Compound & Space group & Case & experimental value & Functional & Remark & Result \\
\hline
ordered Ba$_{0.5}$Sr$_{0.5}$TiO$_{3}$ & Cm, no. 8 & strained +1.5% in shear between [100] and [010] & Ba0.5Sr0.5TiO3 (alloy, Pm-3m): smallest direct gap 3.96 eV (film, optical transmittance) & r2SCAN meta-GGA & - & calculated lowest direct band-gap energy E$_{dir}$ 2.685 eV \\
HfWS3Se & P3m1 & - & - & DFT-LDA & doubtful: it includes the strain energy of another functional's geometry & formation energy per atom -1.23 eV/atom \\
NaCuB$_{2}$Te$_{4}$ & I422, no. 97 & - & - & vdW-DF & doubtful & density of states within about 0.2 eV of the Fermi energy 0.091 states/eV per atom \\
Pb$_{6}$SSe$_{3}$Te$_{2}$ & Pm, no. 6 & -1.5% strain applied along the [001] axis & - & PET-OMat-S (machine-learned potential) & - & elastic strain energy 0.784 meV/atom; uniaxial stress (+ tensile, − compressive) -0.528 GPa \\
Sr2ZrRuO6 & P4/mmm & - & - & DFT-LDA & not the ground state & density of states within about 0.2 eV of the Fermi energy 0.499 states/eV per atom; highest spin moment of any atom 0.001 Bohr magnetons \\
ordered Si$_{0.5}$Ge$_{0.5}$ & Pmm2, no. 25 & - & - & DFT (PBE) & - & frequency of the lowest Γ-point optical mode (negative values denote imaginary frequencies) 93.84 cm-1 \\
CaTaB$_{4}$C$_{4}$ & P4/m, no. 83 & - & - & DFT (PBE) & - & density of states within about 0.2 eV of the Fermi energy 0.149 states/eV per atom \\
AuScSe$_{2}$ & P3m1, no. 156 & in the AuGaSe$_{2}$ lattice & - & DFT (PBEsol) & - & avg. NN distance r$_{NN}$ 2.587 Å; mean distance d$_{avg}$ of the 4 nearest atoms from the Sc site 2.616 Å \\
CuPt-ordered Ga2PAs & R3m & +2.4% uniaxial strain along [0001] & - & GFN1-xTB (tight binding) & - & atomic volume 23.5 Å3/atom \\
Zn2Ge2N3Cl3 & R3 & - & - & PBEsol+D3 & doubtful: it includes the strain energy of another functional's geometry & formation energy per atom -0.48 eV/atom \\
Ti$_{3}$Se$_{5}$Te & P3m1, no. 156 & - & - & r2SCAN+D3(BJ) & - & atomic volume 22.7 Å3/atom \\
MgSn$_{5}$O$_{6}$ & Cm, no. 8 & - & - & r2SCAN+rVV10 & - & hole effective mass (harmonic mean over directions) 0.817 m₀ \\